Calculated properties

When trigonal SrCoSeO6 [P312, No. 149] is calculated with DFT-r2SCAN, the lattice constant a is 4.847 Å and the lattice constant c is 5.440 Å.
We ran DFT-r2SCAN on Br incorporated on the Te sublattice (BrTe) in cubic Li8TeS3 [Pm-3m, No. 221] (1 out of 4) and found that its lattice constant a is 5.872 Å, its mean distance from the doped site to its 8 nearest neighbours is 2.727 Å and its change in volume per atom is -1.290 %.
We ran DFT-r2SCAN on Zn incorporated on the In sublattice (ZnIn) in trigonal Sc3PtAu2In3 [P31m, No. 157] (1 out of 9) and found that its lattice constant a is 7.576 Å, its lattice constant c is 3.584 Å, its mean distance from the doped site to its 4 nearest neighbours is 2.674 Å and its change in volume per atom is -1.050 %.
When orthorhombic Fe3PtNi12 [Pmmm, No. 47] is calculated with DFT-PBEsol, the lattice constant a is 3.496 Å, the lattice constant b is 4.990 Å and the lattice constant c is 9.996 Å.
When Zn substituting for Mn in MnFeAs [F-43m] (1 in 8) is calculated with DFT-r2SCAN (remark: doubtful), the lattice constant a is 5.647 Å, the mean distance from the doped site to its 4 nearest neighbours is 2.483 Å and the change in volume per atom is 3.219 %.
We ran DFT-HSE06 on Ge incorporated on the P sublattice (GeP) in monoclinic CaPS3 [P2_1/c, No. 14] (1 out of 8) and found that its lattice constant a is 6.616 Å, its lattice constant b is 7.346 Å, its lattice constant c is 11.20 Å, its mean distance from the doped site to its 4 nearest neighbours is 2.248 Å and its change in volume per atom is 0.930 %.
When Ti substituting for Cu in θ-Al2Cu [I4/mcm] (12.5% Ti) is calculated with DFT-r2SCAN, the lattice constant a is 6.063 Å, the lattice constant c is 4.854 Å, the mean distance from the doped site to its 10 nearest neighbours is 2.625 Å and the change in volume per atom is 3.264 %.
We ran DFT-r2SCAN on Tl incorporated on the Ga sublattice (TlGa) in orthorhombic ZrAuGaSn [Pmmm, No. 47] (1 out of 8) and found that its lattice constant a is 4.070 Å, its lattice constant b is 4.294 Å, its lattice constant c is 4.480 Å, its mean distance from the doped site to its 12 nearest neighbours is 3.105 Å and its change in volume per atom is 1.495 %.
When tetragonal UNCl [P4/nmm, No. 129] is calculated with DFT-PBEsol, the lattice constant a is 3.814 Å and the lattice constant c is 6.972 Å. When UNCl (P4/nmm) is measured, a = 3.979, c = 6.811 Å.
When Pb incorporated on the Al sublattice (PbAl) in monoclinic Ca3Al2P4 [C2/c, No. 15] (1 out of 8) is calculated with DFT-r2SCAN, the lattice constant a is 12.65 Å, the lattice constant b is 9.891 Å, the lattice constant c is 6.587 Å, the mean distance from the doped site to its 4 nearest neighbours is 2.680 Å and the change in volume per atom is 2.870 %.
When Zn11CdS2Se10 [R3] (far pair) is calculated with DFT-HSE06, the lattice constant a is 13.93 Å, the lattice constant c is 19.77 Å and the shortest distance between the two Cd atoms is 6.475 Å.
When Sc incorporated on the Sr sublattice (ScSr) in tetragonal Sr2ZnWO6 [I4/m, No. 87] (1 out of 6) is calculated with DFT-r2SCAN, the lattice constant a is 5.532 Å, the lattice constant c is 7.989 Å and the change in volume per atom is -2.034 %.